DFT results

Calculations on ordered Mg₀.₅Hg₀.₅S (R3m) (biaxially strained by +3% in the (0001) plane, cell otherwise fixed) with vdW-DF-cx (remark: without LO-TO splitting) yield an ω_max(Γ) of 309 cm-1.
With r2SCAN+D3(BJ), we obtain for ordered Ga₀.₂Al₀.₈Sb (R3m) (remark: without LO-TO splitting) an ω_max(Γ) of 336 cm-1.
Calculations on CdI2-type HfSe₂ (+3% (0001) biaxial strain) with PBE+rVV10L (remark: without LO-TO splitting) yield an ω_max(Γ) of 199 cm-1.
Calculations on PbGeO₂ (Cmc2₁) with PBEsol (remark: without LO-TO splitting) yield an ω_max(Γ) of 594 cm-1.
With PET-OMat-S (machine-learned potential), we obtain for ordered In₀.₅Ga₀.₅As (P3m1) (-1% (0001) biaxial strain) (remark: without LO-TO splitting) an ω_max(Γ) of 234 cm-1.
As measured, LaB6 (Pm-3m) has a highest zone-centre phonon of 1256 cm⁻¹ (single crystal, A1g mode, highest of the Raman-active modes, Raman scattering). Calculations on LaB₆ (Pm3̄m) with r2SCAN (remark: without LO-TO splitting) yield an ω_max(Γ) of 1266 cm-1.
With PBEsol, we obtain for a free-standing 2D crystal of WSeTe (biaxial strain ε∥ = +2.4%) (remark: without LO-TO splitting) an ω_max(Γ) of 276 cm-1.
As measured, unstrained ZnGeN2 (Pna21) has a highest zone-centre phonon of 785.9 cm⁻¹ (single crystal, polarized micro-Raman). With PET-OMAD-S+D3(BJ) (machine-learned potential), we obtain for ZnGeN2 (P3m1) (on the lattice of ZnSiN2) (remark: without LO-TO splitting) an ω_max(Γ) of 870 cm-1.
With r2SCAN, we obtain for BaAlSi (P6̄m2) (remark: without LO-TO splitting) an ω_max(Γ) of 417 cm-1.
Calculations on ScSb (Fm3̄m) (in the ScAs lattice) with PBE (remark: without LO-TO splitting) yield an ω_max(Γ) of 298 cm-1.
With PBEsol, we obtain for Ni2GeNb (Pmmn) (remark: without LO-TO splitting) an ω_max(Γ) of 292 cm-1.
Calculations on L12 Fe3Pt (Pm-3m) (+1% biaxial strain in the (001) plane) with CHGNet 0.3.0 (machine-learned potential) (remark: without LO-TO splitting) yield an ω_max(Γ) of 115 cm-1.